Calculated properties

[GW (G0W0@PBE)] ordered Hg0.5Mg0.5S (P3m1), uniaxially strained by +2% along [0001], zero transverse strain: computed smallest direct gap = 1.338 eV
[WC] Li8PbO6 (R-3), +0.8% strain applied along the [0001] axis: volume = 9.6 Å³ per atom [measured: unstrained Li8PbO6 (R-3): volume = 9.24 Å³/atom (diffraction)]
[CHGNet 0.3.0 (machine-learned potential)] Y2GaIn2As (Amm2): volume = 24.1 Å³ per atom
[PBEsol] GaAlPSb (Pmm2) (remark: without LO-TO splitting): top optical phonon = 396 cm⁻¹
[PBE] orthorhombic TiNiSi: density of states within about 0.4 eV of the Fermi level = 0.562 states/eV per atom
[CHGNet 0.3.0+D3(BJ) (machine-learned potential)] NaFeO2 (C2/m), under biaxial strain of +2% in the (001) plane (remark: doubtful): energy relative to the unstrained cell = 5.260 meV/atom, mean in-plane stress, positive in tension = 4.024 GPa
[PBEsol] Ta2N (P-3m1), -1.2% uniaxial strain along [0001]: lattice constant a = 3.096 Å, lattice constant c = 4.763 Å, density = 15.78 g/cm³, mean distance to the nearest neighbour = 2.156 Å, shortest distance from Ta to its first shell of neighbours = 2.156 Å, longest distance from Ta to its first shell of neighbours = 2.156 Å [measured: unstrained Ta2N (Mo2C type, pseudohexagonal, P-3m1): a = 3.048, c = 4.918 Å; unstrained Ta2N (hexagonal): density = 15.81 g/cm³]
[PET-OMAD-S (machine-learned potential)] Ag3Hg3Sn2 (Pmm2): volume = 20.8 Å³ per atom
[PBE] ordered Hf1.5Zr1.5GeO8 (C2): volume = 11.1 Å³ per atom
[rev-vdW-DF2] ReTe2 (Pa-3): density = 10.49 g/cm³, mean distance to the nearest neighbour = 2.694 Å, lattice constant a = 6.537 Å, shortest distance from Re to another atom = 2.694 Å [measured: ReTe2 (orthorhombic, Pbca): density = 9.712 g/cm³ (calculated from lattice constants)]
[PBE] Al4B3P7 (Cm), +0.5% biaxial strain in the (001) plane (remark: doubtful): hole mass (harmonic mean over directions) = 0.350 m_e
[PBEsol] Ta6O (C2/m): lattice constant a = 4.849 Å, lattice constant b = 9.591 Å, lattice constant c = 4.845 Å, density = 16.33 g/cm³, mean distance to the nearest neighbour = 2.163 Å, β of the conventional cell = 96.02 °